[r²SCAN] HfRuGa5 (space group P4/mmm): resistivity from phonons at 300 K (in the basal plane) = 21.53 μΩ cm, resistivity from phonons at 300 K (along c) = 31.41 μΩ cm, electron-phonon coupling constant λ = 0.582, electrons' mean free path at 300 K = 5.461 nm
[PET-OMAD-S (machine-learned potential)] InAl2NAs2 (space group P3m1), +1.5% biaxial strain in the (0001) plane: volume = 20.5 Å³/atom
[rVV10] Ca2Al2S2Se3 (space group #164) (remark: without LO-TO splitting): highest zone-center phonon = 548 cm-1
[PET-OMat-S (machine-learned potential)] Lu3SeP2 (space group Immm): formation energy = -1.69 eV/atom
[LDA] L12 TiPt3 (space group #221): calculated band gap = 0.00 eV
[PET-OMat-S (machine-learned potential)] SrPdZnGa (space group R3m) (remark: without LO-TO splitting): highest zone-center phonon = 196 cm-1
[r²SCAN] diamond (carbon), biaxially strained by +1.2% in the (110) plane: energy relative to the unstrained cell = 6.040 meV/atom, mean in-plane stress, positive in tension = 14.47 GPa
[rev-vdW-DF2] orthorhombic nickel germanide, +3% [010] uniaxial strain (remark: doubtful): energy relative to the unstrained cell = 2.646 meV/atom
[GGA-PBEsol] LuAuSi (lutetium gold silicide) (space group #186): calculated band gap = 0.00 eV
[GGA-PBEsol] intermetallic FeCo4Al3 (space group #123): density = 6.885 g/cm³, mean distance to the nearest neighbour = 2.434 Å, lattice constant a = 2.822 Å, lattice constant c = 11.28 Å, mean distance from the Al site to its first shell of neighbours = 2.577 Å
[HISS] Zr2NbC2 (zirconium niobium carbide) (space group #15), using the Ta2NbC2 cell parameters: calculated band gap = 0.00 eV
[r²SCAN] Mn8FeCoGa2 (space group P-1): density of states within about 0.4 eV of the Fermi level = 1.148 states/eV per atom, spin polarisation near the Fermi level = 10.00 %, largest spin moment on one atom = 2.790 μB
[HSE] intermetallic Ru2CuAl3 (space group #123) (remark: doubtful: it includes the strain energy of another functional's geometry): formation energy = -0.74 eV/atom
[optB88-vdW] PNO2Br6 (space group C2/m): formation energy = -0.47 eV/atom
[optB88-vdW] CuBC4N4 (space group P-43m): calculated smallest direct gap = 3.459 eV
[HSEsol+SOC] WP2 (space group Cmc21), +2% biaxial strain in the (100) plane: calculated band gap = 0.00 eV [lab value: unstrained WP2 (Cmc21): band gap = 0 eV (a metal, no gap)]
[r²SCAN] La2Pt2SbAs (space group #12) (remark: doubtful: the cell and its end members may not have kept one structure): energy of mixing from LaPtAs and LaPtSb in the P63/mmc structure = 7.793 meV/atom
[GGA-PBEsol] BaSrLa2Zn4Si4 (space group #12): formation energy = -0.54 eV/atom
[vdW-DF2] Ba2PtCuSb2 (barium platinum copper antimonide) (space group #38): volume = 32.7 Å³/atom
[r²SCAN] In6Al2O (indium aluminum oxide) (space group #225): density = 6.187 g/cm³, mean distance to the nearest neighbour = 2.557 Å, lattice constant a = 9.340 Å, mean distance from the In site to its first shell of neighbours = 2.344 Å
[vdW-DF-C09] NaBaAs (sodium barium arsenide) (space group #216): lowest optical phonon at the zone centre (negative if imaginary) = 139.3 cm⁻¹
[r2SCAN+D3(BJ)-ATM] YSc3O8 (space group Cm), +0.8% biaxial strain in the (010) plane: mean electronic relative permittivity = 4.330, long-wavelength refractive index (mean over directions) = 2.081
[r²SCAN] MgCd2S2Te (space group #156), pressure: 1.5 GPa (remark: without LO-TO splitting): highest zone-center phonon = 311 cm-1
[GGA-PBEsol] Hg5SeTe4 (space group Imm2) (remark: doubtful): mean lattice thermal conductivity at 300 K = 1.240 W/(m K), mean lattice thermal conductivity at 300 K with a single isotope of each element = 1.242 W/(m K) [lab value: HgTe0.8Se0.2 (alloy, zincblende, F-43m): thermal conductivity = 0.66 W/(m K) (polycrystal, 293 K, lattice part)]